Computed values

We ran r²SCAN on Co2NbGe (Fm-3m, cubic) and found that its largest atomic magnetic moment is 1.42 μB, its μ_0M_s is 0.66 T, its unsigned degree of spin polarisation at EF is 85 % and its E(lowest non-FM order) − E(FM) is 35 meV per magnetic atom. We ran r2SCAN+U on BiNiO3 (bismuth nickelate) (R3c, rhombohedral) and found that its largest atomic magnetic moment is 1.41 μB, its μ_0M_s is 0.20 T, its unsigned degree of spin polarisation at EF is 100 % and its E(lowest non-FM order) − E(FM) is 37 meV per magnetic atom. As measured, BiNiO3 (P-1) has an ordered moment of 1.76 μB (for Ni, 5 K, neutron powder diffraction). We ran r²SCAN on HoIr (Pm-3m) (remark: 4f moments left out; the magnetic order is undecided) and found that its largest atomic magnetic moment is 0.19 μB, its μ_0M_s is 0.00 T, its unsigned degree of spin polarisation at EF is 0.00 % and its E(lowest non-FM order) − E(FM) is -3 meV per magnetic atom. We ran r²SCAN on LaCrSi2 (Cmcm, orthorhombic) and found that its largest atomic magnetic moment is 3.17 μB, its μ_0M_s is 0.00 T, its unsigned degree of spin polarisation at EF is 0.00 % and its E(lowest non-FM order) − E(FM) is -228 meV per magnetic atom.